Computed values

formula; space group; system; experiment; functional; remark; result
trigonal ordered ZnS0.5Te0.5; No. 156; (11-20) plane strained biaxially by -1.5%; -; PBEsol; -; volume 23.1 Å³ per atom
SiGe3O8; C2; -1.6% biaxial strain in the (010) plane; -; PBE; -; "hole mass (harmonic mean over directions) 2.849 m_e; energy relative to the unstrained cell 1.413 meV/atom; mean in-plane stress, positive in tension -0.749 GPa"
tetragonal magnesium zirconium titanium oxide (Mg2ZrTiO6); No. 123; -; -; rigid-ion Morse (force field); -; lowest optical phonon at the zone centre (negative if imaginary) -243.6 cm⁻¹
monoclinic In3Ga3As2Sb4; No. 8; -; -; PBEsol; -; energy of formation -0.11 eV per atom
trigonal Al2GaPAs2; No. 156; -; -; PBEsol+D3; -; computed band gap 1.25 eV
rock salt GeSe; -; -; GeSe (Pnma): bulk modulus 37.9 GPa; PBE; -; bulk modulus 59 GPa
PbZnO2; P4mm; +2.4% uniaxial strain along [110], other dimensions held; -; rev-vdW-DF2; doubtful; hole mass (harmonic mean over directions) 0.838 m_e
orthorhombic zirconium manganese silicide (Zr2Mn3Si4); No. 64; -; -; PBE; -; volume 14.2 Å³ per atom
LiCd2; P6/mmm; on the lattice of LiAg2; -; LDA; -; "density of states within about 0.2 eV of the Fermi level 0.232 states/eV per atom; mean Fermi velocity 11.38 10⁵ m/s"
CuGaSiO4; Cc; +1% biaxial strain in the (001) plane; -; PBEsol; -; computed smallest direct gap 1.085 eV
cubic barium lead titanium oxide (Ba2PbTiO6); No. 225; -; -; PBEsol; -; volume 14.0 Å³ per atom
zinc selenide (ZnSe); -; -; static permittivity 9.2 (zincblende); PBE; doubtful; static permittivity 10.9
Y2GaAlN4; Cm; -; -; PBE; -; mean electron mass 0.20 electron masses
GeSSe; -; nanosheet, +4% in-plane biaxial strain; -; PBE; -; "mean distance to the nearest neighbour 2.541 Å; height between the outermost atoms 2.837 Å; shortest distance from Ge to its first shell of neighbours 2.515 Å; longest distance from Ge to its first shell of neighbours 2.592 Å"
orthorhombic ordered W0.2Mo0.8C; No. 38; -; -; MACE-MPA-0 (machine-learned potential); -; bulk modulus 387 GPa
orthorhombic K2SiO3; No. 36; -; K2SiO3 (P21/c): volume 16.80 Å³/atom (diffraction); r2SCAN; doubtful; volume 16.5 Å³ per atom
CuO; P42/mmc; +0.5% biaxial strain in the (001) plane; -; revPBE; -; "density of states within about 0.2 eV of the Fermi level 0.567 states/eV per atom; mean Fermi velocity 2.909 10⁵ m/s; energy relative to the unstrained cell 0.216 meV/atom; mean in-plane stress, positive in tension 0.887 GPa"
orthorhombic Si5Ge2CSn2; No. 44; 6 GPa; -; PBEsol; -; "lattice constant a 3.768 Å; lattice constant b 3.792 Å; lattice constant c 27.32 Å; density 4.553 g/cm³; mean distance to the nearest neighbour 2.268 Å; shortest distance from Ge to its first shell of neighbours 2.321 Å"
monoclinic Sn8S3Se3Te2; No. 6; -; -; LDA; -; volume 26.2 Å³ per atom
monoclinic Zr3CN2; No. 12; -; -; PBEsol; -; volume 12.1 Å³ per atom
cubic ZrBaO3; -; (001) plane strained biaxially by +0.75%; unstrained ZrBaO3 (Pm-3m): volume 14.73 Å³/atom (diffraction); LDA; -; volume 14.6 Å³ per atom
open-framework Si (Si24); -; (100) plane strained biaxially by -3%; -; GFN1-xTB (tight binding); -; "energy relative to the unstrained cell 21.12 meV/atom; mean in-plane stress, positive in tension -4.798 GPa"
cubic TmYAg2 intermetallic; No. 225; (111) plane strained biaxially by -0.75%; -; MACE-MPA-0 (machine-learned potential); -; "energy relative to the unstrained cell 1.059 meV/atom; mean in-plane stress, positive in tension -0.956 GPa"
trigonal ordered Ga0.5Al0.5N; No. 156; -; -; HSE06@PBE; -; computed band gap 3.87 eV
stannite SnMnCu2Se4; -; -; density 5.42 g/cm³ (tetragonal, X-ray density), a = 5.744 Å (tetragonal); PBEsol; -; "density 5.586 g/cm³; mean distance to the nearest neighbour 2.426 Å; lattice constant a 5.699 Å; lattice constant c 11.29 Å; mean distance from the Mn site to its 4 nearest neighbours 2.470 Å"
trigonal GeHg2SnO5; No. 156; -; -; MS2; -; density of states within about 0.2 eV of the Fermi level 0.149 states/eV per atom
tetragonal Sn2Cd3Se2Te3; No. 107; 2 GPa; -; PBE; -; volume 27.3 Å³ per atom
TaWSSe3; P3m1; -; -; LDA; -; density of states within about 0.2 eV of the Fermi level 0.449 states/eV per atom
monoclinic ordered W0.25Mo0.75N; No. 12; -; -; PET-OMAD-S (machine-learned potential); -; lowest optical phonon at the zone centre (negative if imaginary) -74.23 cm⁻¹
CoTi; Pm-3m; -; -; PBEsol; -; net moment 0.32 μB per atom
cubic barium calcium molybdenum oxide (Ba2CaMoO6); No. 225; -; volume 14.71 Å³/atom (diffraction); LDA; -; volume 14.1 Å³ per atom
Ag2PbO2; C2/c; -; -; vdW-DF2; -; mean electron mass 0.76 electron masses